Computed values

With PBE+rVV10L, we obtain for Ca2 Cu1 Fe1 O4 (space group P4/mmm) (+3.6% isotropic strain within the (001) plane) a volume of 13 Å³/atom. Calculations on C1 Mo1 N1 Zr1 (space group R3m) with PET-MAD-S 1.6 (machine-learned potential) yield a volume of 11 Å³/atom. With rSCAN, we obtain for Ba1 O6 Sr1 Zr2 (space group Fm-3m) a volume of 15 Å³/atom. With PET-MAD-S 1.6 (machine-learned potential), we obtain for SnGe7 (space group Cm) (at 0.5 GPa) a volume of 24 Å³/atom. Calculations on LaBiRu2O6 (space group R32) (at 7.5 GPa) with CHGNet 0.3.0 (machine-learned potential) yield a volume of 12 Å³/atom. Calculations on C2 Ga1 Nb1 (space group P6_3mc) (+1.5% isotropic strain within the (11-20) plane) with WC yield a volume of 14 Å³/atom. With PBEsol, we obtain for Pb3S2Se (space group P-3m1) (-0.75% uniaxial strain along [11-20]) a volume of 27 Å³/atom. Calculations on C1 N1 Nb1 Ta1 (space group P3m1) (+1.2% isotropic strain within the (0001) plane) with PBEsol yield a volume of 11 Å³/atom. With PBEsol+D3(BJ), we obtain for Bi2S3 (space group R-3m) a volume of 24 Å³/atom. Experimentally, Bi2S3 (Pnma) has a volume of 24.91 Å³/atom (diffraction). With AM05, we obtain for CoTi (space group Pm-3m) (remark: not the ground state) a volume of 13 Å³/atom. With PBEsol, we obtain for N4 V1 Zn4 (space group P-43m) a volume of 11 Å³/atom. With rigid-ion Morse (force field), we obtain for tetragonal BaTiO3 (space group P4mm) (-0.75% biaxial strain in the (100) plane) (remark: doubtful) a volume of 13 Å³/atom. Experimentally, unstrained BaTiO3 (P4mm) has a volume of 12.86 Å³/atom (diffraction). Calculations on Co1 Ge4 Pt3 (space group Pm) (-0.8% isotropic strain within the (010) plane) with PBE yield a volume of 16 Å³/atom. Calculations on Ag1 In1 (space group P3m1) with PET-OMat-S (machine-learned potential) yield a volume of 22 Å³/atom. With LDA, we obtain for ordered Ge0.625Si0.375 (space group Cm) a volume of 21 Å³/atom. Calculations on ordered Sn0.1Si0.4Ge0.5 (space group Cm) (+2.4% [001] uniaxial strain) with PET-OMAD-S (machine-learned potential) yield a volume of 23 Å³/atom.